According to DFT-r2SCAN, NdFe2SiC (Cmcm) (remark: 4f moments left out) has a maximum local moment m_max of 2.02 Bohr magnetons, a saturation magnetization of 0.00 T, a magnitude of the spin polarisation of the Fermi-level density of states of 0.00 % and a lowest energy among non-FM spin configurations, referenced to FM of -84.5 meV per magnetic atom. According to DFT-HSE06, chromium(II) orthosilicate (Fddd) has a maximum local moment m_max of 3.01 Bohr magnetons, a saturation magnetization of 0.00 T and a lowest energy among non-FM spin configurations, referenced to FM of -136 meV per magnetic atom. According to DFT-r2SCAN, the (0001) surface of Ti6Sn2N (P-3m1) has a γ_surf of 1.85 J/m2. According to DFT-r2SCAN, the (100) surface of β-MgPd3 (Pm-3m) has a γ_surf of 1.57 J/m2. According to the study of adsorption in HSE06 (starting from r2SCAN's structures), the (10-10) surface of Li2Fe3SbO8 (P63mc) has a ΔE_ads(OH) at the HSE06 level of 1.52 eV. According to DFT-r2SCAN, Cs2LiAsO4 (Cmc21) has a net magnetization of 0.00 μB/atom. According to DFT-r2SCAN, the (11-21) facet of PrRhIn intermetallic (P-62m) has a γ_surf of 1.05 J/m2. At the DFT-r2SCAN level, MgZn2N2 (magnesium zinc nitride) (P-3m1) shows an E_form of -0.32 eV atom⁻¹. According to DFT-r2SCAN, the (113) facet of Mn3Ni12Sb (manganese nickel antimonide) (P4/mmm) has a γ_surf of 2.02 J/m2. According to RPBE, the (1-21) surface of Pd13Ge2 (P-1) has a γ_surf of 1.03 J/m2. According to DFT-r2SCAN, the (211) facet of Ta2WSn intermetallic (P42/mmc) has a γ_surf of 2.29 J/m2. At the DFT-r2SCAN level, the (10-2) surface of Y4C7 (P21/c) (remark: on (10−2), next to C and Y) shows an energy barrier for H2 dissociation from the molecularly adsorbed state (r²SCAN) of 0.33 eV, a dissociative adsorption barrier of gas-phase H2 (r2SCAN) of 0.18 eV, a r2SCAN dissociative adsorption energy of H2 (adjacent fragments) of -0.72 eV and a r2SCAN TS energy for H2 dissociation relative to the gas-phase molecule and clean surface of 0.18 eV. At the DFT-r2SCAN level, KBe4P3 (potassium beryllium phosphide) (P4/mmm) shows an atomic volume of 15.7 Å3/atom. At the DFT-r2SCAN level, Hf2Mn3Ir (R-3m) shows a compression modulus of 140 GPa. At the r2SCAN with independent particles and HSE06's gap, where absorption reaches 1 per μm level, Sr24Hf6O35Te (P1) (gap: HSE06, wavelength: 589, thickness: 500) shows a photon energy at which the absorption coefficient reaches 1 μm⁻¹ of 4.32 eV. According to DFT-r2SCAN, perovskite dysprosium chromite has an atomic volume of 10.9 Å3/atom. Measurements on it find a volume of 10.97 Å³/atom (diffraction). According to r2SCAN+rVV10, AgHg2BS4 (Pmn21) has a calculated Eg of 1.02 eV. According to the study of a defect (r2SCAN, along one configuration coordinate), Na on Cd's site in Cd4ZnS5 (R3m) has a defect luminescence FWHM at room temperature of 0.27 eV and a total Huang-Rhys (HR) factor of the defect centre of 9.6. At the r2SCAN+rVV10 level, the (111) surface of TiO2-II (Pbcn) shows an IP of 7.55 eV. Measurements on TiO2 (phase not stated) find an ionisation energy of 7.3 eV. At the DFT-r2SCAN level, LaY2Ge4 (Immm) shows a density ρ of 6.22 g/cm³, an E_hull (compound itself excluded from the hull) of 23 meV per atom, a cohesive energy per atom of 4.83 eV atom⁻¹ and a N(EF) of 0.39 per eV per atom. According to r2SCAN+rVV10, BiTa2O6F (Imma) has a density ρ of 8.02 g/cm³, an E_hull (compound itself excluded from the hull) of 85 meV per atom and a cohesive energy per atom of 6.41 eV atom⁻¹. At the RPBE level, the (100) facet of LaIrO4 (lanthanum iridium oxide) (P21/c) (slab: large) shows a DFT (RPBE) adsorption energy for H* of -1.46 eV, an energy of adsorption of CH3 (GGA-RPBE) of -0.13 eV and a H adsorption energy minus CH3 adsorption energy (RPBE) of -1.34 eV. According to RPBE, the (10-11) surface of CsMo6Te7 (R-3) has a DFT (RPBE) adsorption energy for H* of 0.35 eV, an energy of adsorption of OH (GGA-RPBE) of 0.321 eV and a H adsorption energy minus OH adsorption energy (RPBE) of 0.03 eV. According to r2SCAN+U, NiMnV4O12 (nickel manganese vanadium oxide) (P-1) (remark: the magnetic order is undecided) has a net magnetization of 0.00 μB/atom.